Calculated properties

When NbSn2 (Fddd) is measured, the volume is 22.19 Å³/atom (diffraction). DFT (PBEsol) predicts that NbSn2 (Fddd) has a V/N of 21.9 A^3/atom.
HSE06 hybrid DFT predicts that neutral V_Ge (next to 1 Ni and 6 Pt) in RuPt4NiGe4 (Amm2) (30 atoms per supercell, pure elements as reference) (remark: doubtful: it includes the strain energy of another functional's geometry) has a formation energy of 2.41 eV.
DFT (PBEsol) predicts that Pd_Au in ZrAuCu (P-6m2) (Pd doping level: 6.25%) has a DOS near E_F (about ±0.4 eV) of 0.631 states/eV per atom.
PET-OMAD-S (machine-learned potential) gives Hf2Ti2N (Cmmm) an enthalpy of formation of -0.81 eV per atom.
HSE12 gives a Ti2Pt3Zn(100) slab (C2/m) (slab thickness = 8.2 Å) a work function Φ of 4.12 eV.
HSE06+D3(BJ) gives neutral V_I in TiClI2 (Cmcm) (simulation box of 32 atoms) a calculated largest energy gap near the Fermi level of 0.630 eV, a calculated HOMO-LUMO energy gap ΔE_HL of 0.630 eV, a net magnetic moment of the simulation cell (spin only) of 7 μB and a highest spin magnetic moment among all atomic sites of 0.910 μB.
DFT-LDA gives neutral H_i in Sc2Pd2Ge3 (P21/m) (28 atoms per supercell, pure elements as reference) (remark: doubtful: it includes the strain energy of another functional's geometry) a formation energy of -0.09 eV.
MVS predicts that Ge_Sb in a sheet of Bi4Sb2SeTe8 (sublattice concentration 1/4) has a work function Φ of 5.40 eV.
DFT-LDA predicts that a Pu2Pd2In(101) slab (P4/mbm) (slab thickness = 6.9 Å) (remark: not the ground state) has a work function Φ of 3.53 eV.
rVV10 predicts that neutral V_In in ordered In0.25Ga0.75S (R3m) (simulation box of 32 atoms) has a highest spin magnetic moment among all atomic sites of 0.241 μB.
vdW-DF2 gives Sb_Si (site 2 of 2) in Mg3Y2Si3N8 (Pm) (sublattice concentration 1/6) (remark: doubtful: it includes the strain energy of another functional's geometry) an energy of substitution of 5.41 eV.
DFT (PBEsol) predicts that neutral Mg_Al (site 1 of 2) in MgHf12Al3 (P4/mmm) (simulation box of 32 atoms) has a DOS near E_F (about ±0.4 eV) of 0.762 states/eV per atom.
PET-OMAD-S (machine-learned potential) gives a MgGaAs(100) slab (C2) (slab thickness = 11.1 Å) a surface energy of 0.51 J/m².
SG4 predicts that an ordered In0.2Ga0.8P0.4Sb0.6(11-20) slab (R3m) (slab thickness = 8.4 Å) has a calculated min. direct gap of 1.040 eV.
HSE06 hybrid DFT gives a (010)-cut slab of Y2GeAs (≈11-Å-thick layer with the outermost Y substituted by Lu, indices in the ordered crystal's lattice basis) a DOS near E_F (about ±0.2 eV) of 0.262 states/eV per atom.
PBEsol+DMFT predicts that VRh2Ga (I4/mmm) has a calculated band gap of 0.00 eV.